First-principles data

Crystal, Symmetry, Case, Method, Vacuum work function [eV], experimental value
tetragonal FeTe, P4/nmm, "sheet, 4 layers", r2SCAN, 4.74, "FeTe (P4/nmm): work function 4.43 eV (film, 10 layers, (001) face, UPS)"
TiS, -, "(10-10) film, about 8 Å thick", r2SCAN, 3.87, -